Computed values

Pd2TeSeS2 (No. 1), biaxially strained by -0.5% in the (001) plane
functional: DFT (r2SCAN)
calculated band gap: 0.61 eV

Cd2NF (No. 227), using the Ca2NF cell parameters
functional: DFT (r2SCAN)
calculated band gap: 0.00 eV
experiment: unstrained Cd2NF (alloy, Fm-3m): optical gap 2.48 eV (298 K, UV-vis diffuse reflectance)

HfPdNiGa (No. 216), using the TiPdNiGa cell parameters
functional: hybrid DFT (HSE06)
calculated band gap: 0.00 eV

Sr2MgRhO6 (No. 148)
functional: rSCAN
remark: doubtful: a missing or small moment may come from starting with too little spin, or none
calculated band gap: 0.00 eV

Ta3WS6 (No. 146), +1.6% axial strain in the [11-20] direction
functional: hybrid DFT (HSE06)
calculated band gap: 0.00 eV

MgV2O2F8 (No. 12)
functional: CAM-B3LYP
calculated band gap: 8.86 eV

Ni2Se3 (No. 148)
functional: hybrid DFT (HSE06)
calculated band gap: 0.00 eV

LaO2 (No. 12)
functional: mTASK
calculated band gap: 5.18 eV

Np2Ni2In (No. 127)
functional: DFT (PBEsol)
remark: not the ground state
calculated band gap: 0.00 eV

Na2CdCl4 (No. 12)
functional: hybrid DFT (HSE06)
calculated band gap: 4.84 eV

MgCd4O5 (No. 87), +1% axial strain in the [100] direction
functional: hybrid DFT (HSE06)
calculated band gap: 1.25 eV

K4NaLiB2P4 (Cm), at 2 GPa
functional: DFT (PBEsol)
calculated band gap: 1.76 eV

RbCN5O2 (No. 9)
functional: evGW0@PBEsol
calculated band gap: 6.85 eV

In2GaTe2S (No. 99), under 1 GPa pressure
functional: rev-vdW-DF2
calculated band gap: 0.00 eV

Ag2F3 (No. 167), initial space group R-3
functional: DFT (r2SCAN)
calculated band gap: 0.00 eV

C22H10Cl4N2 (P-1), at 6 GPa
functional: rVV10
calculated band gap: 1.19 eV

HfAgSiAs (No. 129), using the HfCuSiAs cell parameters
functional: SOGGA
calculated band gap: 0.00 eV

SrCaAg2F8 (No. 97)
functional: hybrid DFT (HSE06)
remark: doubtful: a missing or small moment may come from starting with too little spin, or none
calculated band gap: 0.00 eV

Co5Cu2Ag7 (No. 123)
functional: DFT (r2SCAN)
calculated band gap: 0.00 eV

MgZrPd2 (No. 123)
functional: LAK
calculated band gap: 0.00 eV

TiSeTe (No. 11)
functional: HSE06+D3(BJ)
calculated band gap: 0.00 eV

AsSO (No. 139)
functional: hybrid DFT (HSE06)
calculated band gap: 0.42 eV

NaZrPO5 (C2/c)
functional: hybrid DFT (HSE06)
calculated band gap: 5.94 eV

SrB2S4 (No. 148), (0001) biaxial strain, ε∥ = +3%, ε⊥ = 0
functional: WC
calculated band gap: 3.00 eV

Cr6FeCoB4 (No. 38), biaxially strained by -0.8% in the (001) plane
functional: DFT (PBEsol)
calculated band gap: 0.00 eV

CaFeOTe (No. 11)
functional: SCAN
calculated band gap: 1.50 eV

C14H8AuP6O2 (No. 2), under 3 GPa pressure
functional: HSE06+D3(BJ)
calculated band gap: 0.00 eV

SnSi3O6 (No. 148)
functional: rev-vdW-DF2
calculated band gap: 1.06 eV

BaCaNb2O6 (No. 123)
functional: hybrid DFT (HSE06)
calculated band gap: 0.00 eV

Ag2SbGaTe4 (C2)
functional: r2SCAN0
calculated band gap: 1.56 eV

Mg2PbHg4Te7 (No. 160), using the Mg2CdHg4Te7 cell parameters
functional: DFT (r2SCAN)
calculated band gap: 0.32 eV

IrBiSe (P213), -1.6% uniaxial strain along [111]
functional: hybrid DFT (HSE06)
calculated band gap: 1.14 eV